DFT results

We ran PET-MAD-S 1.6 (machine-learned potential) on Mg4HfN4 (P-43m) and found that its bulk modulus is 132 GPa.

When cubic BaHfMoO6 (F-43m) is calculated with PET-MAD-S 1.6 (machine-learned potential), the bulk modulus is 183 GPa.

We ran DFT (LDA) on tetragonal niobium arsenide (I4_1md) and found that its bulk modulus is 186 GPa. As measured, it has a bulk modulus of 179.6 GPa (tetragonal, powder, 300 K, high-pressure XRD).

We ran PET-MAD-S 1.6 (machine-learned potential) on monoclinic Ge9Si2C5 (Pm) and found that its bulk modulus is 80 GPa.

We ran DFT (LDA) on trigonal Al3NPAs (P3m1) and found that its bulk modulus is 96 GPa.

When tetragonal Rb2NiO2 (I4/mmm) is calculated with MACE-MPA-0 (machine-learned potential), the bulk modulus is 27 GPa.

When rhombohedral IrCo3Si4 (R3) is calculated with MACE-MPA-0 (machine-learned potential), the bulk modulus is 251 GPa.

When trigonal ordered GaTe0.5Se0.5 (P-3m1) is calculated with PBE+D3(BJ), the bulk modulus is 28 GPa.